{"formula": "ZnBe₂BaB₂O₆F₂", "sg": "#147", "xc": "DFT-HSE06", "lattice constant a [Å]": 4.592, "unit-cell parameter c [Å]": 7.794, "observed": "a = 4.6, c = 7.704 Å (293 K, X-ray diffraction)"}
{"formula": "Zn₇Nb₆", "sg": "#166", "case": "substitutional Zr on the Nb site (Zr_Nb) (15-fold site), 1 in 24", "xc": "DFT-r2SCAN", "lattice constant a [Å]": 5.056, "unit-cell parameter c [Å]": 27.34, "⟨dNN⟩ (dopant site, 15-fold coordination) [Å]": 3.031, "ΔV/V (per-atom volumes) [%]": 0.523}